Calculated properties

orthorhombic PrNiGa (Pnma, no. 62) was studied in DFT (PBE), where its mean atomic volume equals 20 Å^3/atom.

tetragonal FeMn₂CSn (P4/mmm, no. 123) (-1.5% [100] uniaxial strain) was studied in DFT (PBE), where its magnetic moment per atom equals 0.5 μB per atom.

Within DFT (PBEsol), orthorhombic TiZrGe (Cmcm, no. 63) (-2.4% biaxial strain parallel to (001)) is found to have a DOS at EF of 1.218 states/eV per atom, a strain energy Es of 18.69 meV per atom and a mean biaxial stress (tension positive) of -7.128 GPa.

Ga2SeS (P-6m2) was studied in revPBE+D3(BJ), where its average electron effective mass equals 0.17 m0.

Hg4Zn4S7Se (P3m1) (-3% uniaxial strain along [0001]) was studied in DFT (PBE), where its average transverse strain equals 0.973 %.

Within DFT (PBEsol), cubic sodium hexafluoroarsenate (Fm-3m, no. 225) (remark: without LO-TO splitting) is found to have a top zone-centre optical mode of 678 cm⁻¹.

orthorhombic CoAg (Fdd2, no. 43) was studied in DFT (PBEsol), where its magnetic moment per atom equals 0.9 μB per atom.

Within DFT (PBE), cubic strontium metavanadate (Fm-3m, no. 225) is found to have a mean atomic volume of 12 Å^3/atom. Experiment gives SrV2O6 (Pnma) a volume of 12.49 Å³/atom (diffraction).

Within DFT-LDA, orthorhombic ordered Zr₀.₁₂₅Hf₀.₈₇₅Si (Pmmm, no. 47) is found to have a theoretical band gap Eg of 0.0 eV.

A two-dimensional structure of molybdenum diselenide (biaxial in-plane strain ε = -1%) was studied in DFT (PBE), where its ionization potential (IP) equals 5.3 eV.

Mo2W3N5 (P-6m2) was studied in PET-OMat-S (machine-learned potential) (remark: without LO-TO splitting), where its top zone-centre optical mode equals 530 cm⁻¹.

brookite (titanium dioxide) was studied in HSE06 hybrid DFT, where its theoretical band gap Eg equals 3.8 eV. As measured, it has a band gap of 3.0 eV (brookite).

Within PBE+U, rhombohedral NaFeAsO₄ (R-3, no. 148) is found to have a mean atomic volume of 14 Å^3/atom.

Within DFT (PBE), rhombohedral ordered SnS₀.₅Se₀.₅ (R-3m, no. 166) is found to have a mean atomic volume of 26 Å^3/atom.

wurtzite beryllium oxide ((10-10) in-plane biaxial strain of +2.4%, no out-of-plane cell relaxation) was studied in DFT (PBEsol), where its strain energy Es equals 12.28 meV per atom and its mean biaxial stress (tension positive) equals 11.83 GPa.

Within r2SCAN meta-GGA, Li2InSn (Fm-3m) is found to have a DOS near EF (about ±0.2 eV) of 0.252 states/eV per atom.

hexagonal TaNb₂C₃ (P-6m2, no. 187) was studied in DFT (PBE) (remark: doubtful: it includes the strain energy of another functional's geometry), where its ΔHf equals -0.5 eV atom⁻¹.

Within PBE+D3(BJ), NbWS4 (P-6m2) (-0.5% biaxial strain in the (0001) plane) is found to have a lattice constant a of 3.211 Å, a c-axis lattice parameter of 12.02 Å, a ρ of 6.269 g cm⁻³, a mean distance to the closest neighbouring atom of 2.432 Å, a minimum first-shell coordination distance d_min of W of 2.418 Å and a longest W–X distance (X = first-shell neighbor) of 2.418 Å.

Within DFT (PBE), rhombohedral strontium germanate (R32, no. 155) is found to have a mean atomic volume of 13 Å^3/atom. In the lab, SrGeO3 (C2/c) shows a volume of 15.91 Å³/atom (293 K, diffraction).

Within GW (G0W0 from PBE), wurtzite GaAs (P63mc) (at 2 GPa) is found to have a theoretical smallest direct gap of 1.079 eV. Measurements on GaAs (cubic, F-43m) at ambient pressure find a band gap of 1.4 eV (298 K).

1T-tantalum disulfide (P-3m1, no. 164) (+1% [1-100] uniaxial strain) was studied in PBE+D3(BJ), where its average transverse strain equals -0.165 %.

Within DFT-LDA, trigonal ordered Mg₀.₅Cd₀.₅Se (P3m1, no. 156) is found to have a theoretical smallest direct gap of 1.365 eV.

Within PET-OMat-S (machine-learned potential), AlGa3O6 (R3) (+3% biaxial strain in the (0001) plane, other dimensions held) is found to have a strain energy Es of 26.68 meV per atom and a mean biaxial stress (tension positive) of 13.68 GPa.

Within PBE0@PBE, tetragonal zirconium silicate (P-4m2, no. 115) (under an applied pressure of 5 GPa) is found to have a theoretical smallest direct gap of 4.726 eV.

orthorhombic ordered Sn₀.₅Si₀.₅O₂ (Cmmm, no. 65) (+1.5% biaxial strain parallel to (010)) was studied in DFT (PBE), where its mean atomic volume equals 10 Å^3/atom.

Within HSE06 hybrid DFT, tetragonal Ba₂TiSnO₆ (P4/mmm, no. 123) (-0.5% biaxial strain parallel to (001)) is found to have a theoretical smallest direct gap of 3.453 eV.

rhombohedral Al4C3 (R-3m) was studied in revPBE+D3(BJ), where its harmonic average of the effective mass of holes over crystal directions equals 0.755 m0.

Within DFT (PBEsol), a two-dimensional structure of carbon (biaxial in-plane strain ε = +3%) is found to have a mean distance to the closest neighbouring atom of 1.463 Å, a thickness d from the bottommost to the topmost atom of 0.000 Å, a minimum first-shell coordination distance d_min of C of 1.463 Å and a longest C–X distance (X = first-shell neighbor) of 1.463 Å.

Within DFT (PBE), orthorhombic Dy₂Pt₂Ni₃Sn₃ (Ibam, no. 72) is found to have a mean atomic volume of 19 Å^3/atom.

Within GW (G0W0 from PBE), H2CdO2 (P-3m1) (-1.6% biaxial strain in the (0001) plane) is found to have a theoretical band gap Eg of 3.4 eV. Experiment gives H2CdO2 (P-3m1) a band gap of 4.45 eV (nanostructure, 40 nm, optical absorption).

Within optB88-vdW, trigonal Mg₂ZnO₃ (P-3m1, no. 164) (-0.5% biaxial strain parallel to (11-20)) is found to have an average electron effective mass of 0.30 m0.

orthorhombic Bi₂TiFeO₆ (Amm2, no. 38) was studied in DFT (PBE), where its lattice constant a equals 7.160 Å, its unit-cell edge length b equals 6.328 Å, its c-axis lattice parameter equals 6.886 Å, its ρ equals 6.575 g cm⁻³, its mean distance to the closest neighbouring atom equals 1.938 Å and its minimum first-shell coordination distance d_min of Ti equals 1.808 Å.